Computed values

When Cu3Fe4AuO8 in R-3m is calculated with r2SCAN+U, the D_calc is 6.56 g/cc and the energy above the convex hull of competing phases is 65 meV/atom.

When SrNb2N4 in P2_1/m is calculated with HSE06, the computed E_g (direct) is 3.08 eV and the D_calc is 5.50 g/cc.

We ran HSE06 on Ca2Pb in Pnma and found that its magnetization M is 0.0 μB/atom.

We ran r²SCAN on a (110)-oriented surface of Bi4Sc2In6Ga4O21 in Cm and found that its surface energy is 1.0 J/m².

When PbHfSe3 in Pnma is calculated with r2SCAN+rVV10, the V/N is 27 Å3/atom.

When anatase (TiO2) is calculated with r2SCANh, of the electrons alone, at long wavelengths, the optical birefringence is 0.072 and the refractive index (RI) is 2.356. In experiments on TiO2 (I41/amd), the size of the birefringence is 0.073 (anatase, at 589 nm, uniaxial negative) and the refractive index is 2.55 (anatase, visible).

When vacancy-ordered double perovskite K2TiCl6 in Fm-3m is calculated with r2SCAN+U+rVV10, the V/N is 25 Å3/atom. Experimentally, it has a volume of 26.08 Å³/atom (diffraction).

When GeSe in C2/m is calculated with r²SCAN, the magnetization M is 0.0 μB/atom.